Computed values

Within RPBE, K$_2$SbNbO$_6$ in Pmm2 (-3% biaxial strain in the (100) plane) is found to have an average electron effective mass of 0.26 m_0.

Within BLYP, La$_3$YO$_6$ in Pm (-1% biaxial strain in the (001) plane) is found to have a theoretical bandgap energy of 3.9 eV.

HfTiBr$_5$Cl$_3$ in P1 (-3% biaxial strain in the (001) plane) was studied in PBE+D3(BJ) (remark: doubtful), where its average electron effective mass equals 3.97 m_0.

Ti$_3$NbSi$_2$C$_2$ in Pmmm (at 16 GPa) was studied in DFT-PBEsol, where its mean atomic volume equals 12 A^3/atom.

Al$_3$B$_5$N$_8$ in Cm (-2% uniaxial strain along [100]) was studied in DFT-r2SCAN, where its average electron effective mass equals 0.40 m_0.

Within EAM (force field), C14 Laves phase TiFe$_2$ (+2.4% uniaxial strain along [0001]) is found to have a mean atomic volume of 13 A^3/atom. In experiments on unstrained TiFe2 (P63/mmc), the volume is 13.00 Å³/atom (diffraction).

Within MACE-MPA-0 (machine-learned potential), scandium aluminate in R3m is found to have a G$_H$ of 96.54 GPa, an isotropic Young's modulus in the Voigt–Reuss–Hill (VRH) scheme of 248.1 GPa, a C$_{11}$ of 314.4 GPa, a C$_{12}$ of 141.0 GPa, a C$_{13}$ of 136.4 GPa and a C$_{33}$ of 279.8 GPa. Experimentally, ScAlO3 (perovskite, Pnma) has a shear modulus of 140 GPa (isotropic aggregate value).

CoNiCu in I4mm was studied in DFT (LDA), where its magnetic moment per atom equals 0.7 μ_B/atom.

SnCSi2O8 in C2 was studied in PBE+D3(BJ), where its average electron effective mass equals 0.68 m_0.

CaMnPb2 in I-4m2 (-1% biaxial strain in the (001) plane) was studied in DFT-PBE, where its ε$_{zz}$ (z normal to the (001) plane) equals 1.337 %.

Within PBE+D4, zinc-blende InP in F-43m is found to have an average electron effective mass of 0.05 m_0. When it is measured, the electron mass is 0.077 m_e (at Γ).

Cd$_2$ZnTe$_3$ in Cm was studied in DFT-PBE, where its mean atomic volume equals 34 A^3/atom.

Within DFT-r2SCAN, SrMg$_2$P$_2$ in P$\bar{3}$m1 is found to have a C$_{33}$ of 109.4 GPa and a C$_{44}$ of 49.35 GPa.

rutile tin dioxide (+1.5% biaxial strain in the (001) plane, other dimensions held) was studied in DFT (LDA), where its average electron effective mass equals 0.14 m_0. In the lab, unstrained SnO2 (P42/mnm) shows an electron mass of 0.3 m_e (density-of-states).

LiMgH$_2$ in P4/mmm (on the lattice of LiZnH2) was studied in DFT-r2SCAN, where its mean distance to the closest neighbouring atom equals 1.907 Å and its average of the 4 shortest interatomic distances from the Mg site equals 1.781 Å.

Within revPBE, a two-dimensional crystal of antimony(III) telluride is found to have an EA of 4.2 eV.

Hf$_5$ZrN$_6$ in P$\bar{6}$2m (+2.25% uniaxial strain along [0001]) was studied in DFT-PBE, where its near-Fermi-level density of states (DOS, window half-width ≈ 0.4 eV) equals 0.293 states/eV per atom, its energy difference ΔE with respect to the unstrained lattice equals 8.798 meV atom⁻¹ and its stress along the uniaxial loading direction (positive for tension) equals 10.53 GPa.

Within PW91, PbHgSeTe in R3m is found to have a theoretical bandgap energy of 0.0 eV.

LiAuS in Fddd (+3% biaxial strain in the (100) plane, other dimensions held) was studied in DFT (LDA), where its energy difference ΔE with respect to the unstrained lattice equals 9.956 meV atom⁻¹ and its mean in-plane stress (negative in compression) equals 2.834 GPa.

Within DFT-PBEsol, BST50 in Amm2 (on the lattice of BaSrZr2O6) is found to have a theoretical bandgap energy of 2.5 eV. Experimentally, Ba0.5Sr0.5TiO3 (alloy, Pm-3m) has an optical gap of 3.96 eV (film).

Within EAM (force field), hcp iron in P6$_3$/mmc (remark: without LO-TO splitting) is found to have a highest Γ-point phonon frequency of 231 1/cm.

WMoS$_4$ in P$\bar{6}$m2 (+1.5% biaxial strain in the (0001) plane, other dimensions held) was studied in PBE0@PBE, where its theoretical minimum direct band gap equals 2.736 eV. Measurements on unstrained Mo0.5W0.5S2 (alloy, 2H, P63/mmc) find a smallest direct gap of 1.94 eV (80 K, reflectance spectroscopy).

Within GFN1-xTB (tight binding), aluminum arsenide (-3% uniaxial strain along [111]) is found to have a mean atomic volume of 21 A^3/atom. Measurements on unstrained AlAs (F-43m) find a volume of 22.67 Å³/atom (diffraction).

Within DFT (LDA), SnSi$_4$C in P3m1 (+1.6% biaxial strain in the (0001) plane) is found to have a near-Fermi-level density of states (DOS, window half-width ≈ 0.2 eV) of 0.153 states/eV per atom.

Within PET-OMat-S (machine-learned potential), Ni$_2$PtCuAl$_2$ in P$\bar{4}$m2 (at 5 GPa) is found to have a mean atomic volume of 15 A^3/atom.

Within PBE+D3(BJ), a two-dimensional crystal of BiAsS$_3$ (on the lattice of BiSbS3) is found to have an EA of 5.0 eV.

Within DFT-PBEsol, anatase-type zirconium dioxide is found to have a mean atomic volume of 14 A^3/atom. When ZrO2 (P21/c) is measured, the volume is 11.88 Å³/atom (diffraction).

Within DFT-PBE, YMnAl$_3$ in Pnma is found to have a lattice constant a of 8.375 Å, a lattice parameter b of 4.035 Å and a c-axis lattice parameter of 10.88 Å.

CaLa$_2$Sc in P$\bar{3}$m1 was studied in PET-OMAD-S (machine-learned potential), where its G$_H$ equals 3.95 GPa, its isotropic Young's modulus in the Voigt–Reuss–Hill (VRH) scheme equals 11.24 GPa, its C$_{11}$ equals 31.38 GPa, its C$_{12}$ equals 29.59 GPa, its C$_{13}$ equals 13.71 GPa and its C$_{33}$ equals 46.02 GPa.

Rb$_2$K$_3$Cl$_5$ in C2/m (+2.4% biaxial strain in the (010) plane, other dimensions held) was studied in WC, where its theoretical minimum direct band gap equals 5.082 eV.

LiMgGa$_2$Ge$_2$ in P3m1 was studied in DFT-PBEsol, where its E$_f$ equals -0.2 eV/atom.

Within PET-OMAD-S (machine-learned potential), Ti$_2$Ta$_2$NbCo$_5$ in P4/mmm (+3% biaxial strain in the (110) plane, other dimensions held) is found to have an energy difference ΔE with respect to the unstrained lattice of 30.62 meV atom⁻¹ and a mean in-plane stress (negative in compression) of 11.63 GPa.